Calculations on hexagonal BaAuBi [P6<sub>3</sub>/mmc] with GGA-PBEsol yield a mean atomic volume of 31.9 Å^3/atom. Experiment gives it a volume of 31.84 Å³/atom (diffraction).
Calculations on monoclinic PtCu [C2/m] with GGA-PBEsol yield a near-Fermi-level density of states (DOS, window half-width ≈ 0.2 eV) of 0.617 states/eV per atom, an average v<sub>F</sub> of 4.120 10⁵ m/s and a ΔE (vs. Pmmn phase) of -26.92 meV atom⁻¹.
With HLE16, we obtain for orthorhombic SrHgGeSe<sub>4</sub> [Ama2] a hole eff. mass (directional harmonic avg.) of 0.923 mₑ.
Calculations on B2 CoGa [Pm-3m] (under 5 GPa pressure) with LDA yield a theoretical VBM–CBM gap of 0.00 eV.